{"formula": "La3Ru2Si3", "sg": "C2/m", "xc": "HSE06", "theoretical band gap [eV]": 0.00}
{"formula": "TiRh4In3", "sg": "I4/mmm", "xc": "LDA", "theoretical band gap [eV]": 0.00}
{"formula": "monoclinic C14H4S12", "sg": "P21", "case": "uniaxially strained by -1.6% along [100]", "xc": "HSE06+D3", "theoretical band gap [eV]": 2.19}
{"formula": "orthorhombic Ca-Pt-Cu-Al compound Ca2PtCuAl4", "sg": "Amm2", "xc": "PBEsol+U+SOC", "theoretical band gap [eV]": 0.00}
{"formula": "tetragonal CrAlF6 (chromium aluminum fluoride)", "sg": "P4/mmm", "case": "spiral magnetic structure, 120° turn angle", "xc": "WC", "theoretical band gap [eV]": 1.53}
{"formula": "La6CoSn2", "sg": "P-62m", "case": "+0.75% biaxial strain in the (0001) plane", "xc": "r2SCAN", "theoretical band gap [eV]": 0.00}
{"formula": "kyanite (Al2SiO5)", "case": "+2% equibiaxial strain in (001), other strain components zero", "measured": "unstrained Al2SiO5 (kyanite, P-1): band gap = 9.4 eV (300 K, normal-incidence specular reflectance)", "xc": "DD-r²SCANH", "remark": "doubtful: a label or description may not fit the structure that was computed", "theoretical band gap [eV]": 9.29}
{"formula": "K2AgAuSe2", "sg": "C2/m", "xc": "r2SCAN", "theoretical band gap [eV]": 2.16}
{"formula": "triclinic C30H12O4", "sg": "P-1", "case": "at a pressure of 6 GPa", "measured": "C30H12O4 (P-1): optical gap = 2.2 eV (film, UV-vis absorption onset)", "xc": "DSH", "theoretical band gap [eV]": 1.96}
{"formula": "orthorhombic CsUTiTe5 (cesium uranium titanium telluride)", "sg": "Pmma", "case": "+2.4% equibiaxial strain in (001), other strain components zero", "xc": "r2SCAN", "theoretical band gap [eV]": 0.00}
{"formula": "tetragonal Fe-Pt compound FePt3", "sg": "I4/mmm", "case": "-1.5% (001) biaxial strain", "xc": "PBEsol", "theoretical band gap [eV]": 0.00}
{"formula": "tetragonal CaMo2O4 (calcium molybdenum oxide)", "sg": "I41/amd", "xc": "r2SCAN", "theoretical band gap [eV]": 1.00}